Calculated properties

Within r²SCAN, Ba3Pd2PtMn3Ga3 (Cm) is found to have a volume of 24.9 Å³ per atom. Ni2PtAuBi6 intermetallic (Pm) was studied in SG4, where its volume equals 23.2 Å³ per atom. Within HSE, Hg3Zn3S4Te2 (Cm) is found to have a volume of 25.8 Å³ per atom. Within HSE, La8P4S3 (C2/m) is found to have a volume of 28.0 Å³ per atom. Within r²SCAN, IrPt3Sb8 (R-3) is found to have a volume of 22.8 Å³ per atom. Within r²SCAN, the hafnium indium antimonide Hf6In5Sb (Cmmm) is found to have a volume of 21.5 Å³ per atom. Within r²SCAN, Hf4Zr4C4N (C2/m) is found to have a volume of 15.4 Å³ per atom. Within PET-MAD-S 1.6 (machine-learned potential), Ba3Al4 intermetallic (Immm) is found to have a volume of 35.1 Å³ per atom. Ti2PtAl3 intermetallic (P6_3/mmc) was studied in BLYP (remark: doubtful), where its volume equals 16.3 Å³ per atom. Cu2CdTiSe2Te2 (Fmm2) was studied in r²SCAN, where its volume equals 26.0 Å³ per atom. Within AM05, TaTiNi10 intermetallic (C2/m) is found to have a volume of 11.1 Å³ per atom. Within r²SCAN, Cd3Se2Te (I-4m2) is found to have a volume of 30.9 Å³ per atom. Mg4La2PtAg intermetallic (Amm2) was studied in GGA-PBEsol, where its volume equals 23.6 Å³ per atom. Within r²SCAN, the niobium vanadium antimonide NbVSb4 (Cm) is found to have a volume of 21.9 Å³ per atom. Within rVV10, ordered Nb2Se0.25S0.75 (I4mm) is found to have a volume of 18.5 Å³ per atom. stannite-type Cu2HgGeS4 was studied in optB88-vdW, where its volume equals 20.5 Å³ per atom. When it is measured, the volume is 19.84 Å³/atom (diffraction).